[r2SCAN] CaCu2SiSe4 (I-42m): electric field gradient Vzz at Ca = 3.36 ×10²¹ V/m², EFG asymmetry parameter η at the Ca site = 0.00, modulus of the calcium nuclear quadrupole coupling e²Qq/h = 3.32 MHz, highest pure quadrupole resonance frequency of calcium = 0.711 MHz, electric field gradient Vzz at Cu = 2.22 ×10²¹ V/m², EFG asymmetry parameter η at the Cu site = 0.00
[r2SCAN] SrRh2Zn2B (P4/mmm): electric field gradient Vzz at Sr = -5.99 ×10²¹ V/m², EFG asymmetry parameter η at the Sr site = 0.00, modulus of the strontium nuclear quadrupole coupling e²Qq/h = 44.2 MHz, highest pure quadrupole resonance frequency of strontium = 7.37 MHz, electric field gradient Vzz at Rh = -4.13 ×10²¹ V/m², EFG asymmetry parameter η at the Rh site = 0.66
[r²SCAN+U] KFe(SO4)2 (C2/m): electric field gradient Vzz at K = -1.70 ×10²¹ V/m², EFG asymmetry parameter η at the K site = 0.14, modulus of the potassium nuclear quadrupole coupling e²Qq/h = 2.48 MHz, highest pure quadrupole resonance frequency of potassium = 1.25 MHz, electric field gradient Vzz at Fe = 1.70 ×10²¹ V/m², EFG asymmetry parameter η at the Fe site = 0.62
[r2SCAN] La2Ir3CuAs4 (P-4m2): electric field gradient Vzz at La = 2.36 ×10²¹ V/m², EFG asymmetry parameter η at the La site = 0.87, modulus of the lanthanum nuclear quadrupole coupling e²Qq/h = 11.7 MHz, highest pure quadrupole resonance frequency of lanthanum = 2.31 MHz, electric field gradient Vzz at Cu = 0.72 ×10²¹ V/m², EFG asymmetry parameter η at the Cu site = 0.00
[r2SCAN] Sr2Pd4Si3 (Cmce): electric field gradient Vzz at Sr = 1.76 ×10²¹ V/m², EFG asymmetry parameter η at the Sr site = 0.28, modulus of the strontium nuclear quadrupole coupling e²Qq/h = 13.0 MHz, highest pure quadrupole resonance frequency of strontium = 2.15 MHz
[r²SCAN+rVV10] 1T-MoS2 (P-3m1): electric field gradient Vzz at Mo = -10.3 ×10²¹ V/m², EFG asymmetry parameter η at the Mo site = 0.00, modulus of the molybdenum nuclear quadrupole coupling e²Qq/h = 5.49 MHz, highest pure quadrupole resonance frequency of molybdenum = 1.65 MHz, electric field gradient Vzz at S = -4.15 ×10²¹ V/m², EFG asymmetry parameter η at the S site = 0.00 [expt.: MoS2 (P63/mmc): field gradient asymmetry = 0.01 (for Mo, by magic-angle-spinning NMR, on a powder), quadrupole coupling = 3.61 MHz (for Mo, for ⁹⁵Mo, by magic-angle-spinning NMR, on a powder)]
[r2SCAN] Sc3Cu4Ga2 (P-3m1): electric field gradient Vzz at Ga = -2.71 ×10²¹ V/m², EFG asymmetry parameter η at the Ga site = 0.00, modulus of the gallium nuclear quadrupole coupling e²Qq/h = 11.2 MHz, highest pure quadrupole resonance frequency of gallium = 5.60 MHz
[r2SCAN] HfTi2Ni3PdAs4 (Pm): electric field gradient Vzz at Hf = -14.3 ×10²¹ V/m², EFG asymmetry parameter η at the Hf site = 0.65, modulus of the hafnium nuclear quadrupole coupling e²Qq/h = 1162 MHz, highest pure quadrupole resonance frequency of hafnium = 238 MHz